Simulation summary

With DFT (r2SCAN), we obtain for Pt2TiSi (P6_3/mmc) an elastic shear modulus of 68 GPa and a modulus of elasticity in tension of 184 GPa.
With DFT (r2SCAN), we obtain for Y6RuZn5 (Cmmm) a theoretical E_gap of 0.00 eV.
With the study of doping limits (r2SCAN, against HSE06's band edges), we obtain for defect chalcopyrite zinc gallium selenide (I-4) a p-type doping limit above the VBM of 0.68 eV, a depth of the n-type pinning level below the bottom of the conduction band of 0.45 eV and a larger of the n-type and p-type doping limits of 0.68 eV.
With DFT (r2SCAN), we obtain for Sr4Zn3Al (Pmm2) a maximum magnetic moment on an individual atom of 0.04 μ_B, a magnetic polarization J of 0.03 T and an absolute spin polarisation at the Fermi level of 1 %.
Calculations on Ba3GeO5 (P4/ncc) with DFT (r2SCAN) yield an E_form of -2.74 eV per atom.
With hybrid DFT (HSE06), we obtain for Ag2CuAsS4 (I-4) a theoretical minimum direct energy gap of 1.35 eV and a theoretical E_g^SOC of 1.34 eV.
With r2SCAN+rVV10, we obtain for C54 titanium digermanide an E_form of -0.43 eV per atom.
With r2SCAN+rVV10, we obtain for the NaCdBi (012) surface (Pnma) a surface energy per unit area of 0.49 J/m^2.
With r2SCAN+rVV10, we obtain for AgPt2Se4 (P2/m) a crystal density of 8.77 g/cc, an energy above the lowest-energy combination of other phases of 32 meV/atom and a cohesive energy of 4.07 eV per atom.
With hybrid DFT (HSE06), we obtain for Ga4SiC4 (P6_3mc) a theoretical E_gap of 1.67 eV.
Calculations on Cu8Mg16PdIn7Se32 (P1) with r2SCAN+rVV10 yield an E_form of -0.92 eV per atom.
With the study of a defect in HSE06 (with r2SCAN's lattice and size correction), we obtain for Cr on Ga's site in CuCdGaS3 (Cm) a HSE06 trap depth of the deepest defect level, relative to the nearest band edge of 0.60 eV.
With DFT (r2SCAN), we obtain for tantalum arsenide (TaAs) (I4_1md) a V/N of 17.3 Å³ per atom.
Calculations on Bi8Se9 (R-3m) with r2SCAN+D4 yield an E_form of -0.38 eV per atom. When it is measured, the formation enthalpy is -500 kJ/mol (powder, 298 K, EMF of concentration cells).
With DFT (r2SCAN), we obtain for Sc2VRe3 (R-3m) an E_form of -0.35 eV per atom.
With DFT-PBEsol, we obtain for the CeZrIn6 (111) surface (P4/mmm) a workfunction of 3.77 eV.